ZrCoSi in Pnma by r2SCAN → cell volume per atom 14.8 A^3/atom
cubic germanium telluride in #225 by r2SCAN → cell volume per atom 26.7 A^3/atom [experiment: volume 27.16 Å³/atom (diffraction)]
V4CuLi3O12 in #5 by r2SCAN+rVV10 → cell volume per atom 11.8 A^3/atom
InSc2O in #63 by r2SCAN → cell volume per atom 17.5 A^3/atom
TcCo2In4 in P4/mmm by r2SCAN → cell volume per atom 17.9 A^3/atom
Ag2SrSiS4 in #23 by r2SCAN → cell volume per atom 22.0 A^3/atom
Y2SbTe in #166 by r2SCAN → cell volume per atom 29.7 A^3/atom
Sn2HgCaP4 in #82 by r2SCAN+rVV10 → cell volume per atom 26.9 A^3/atom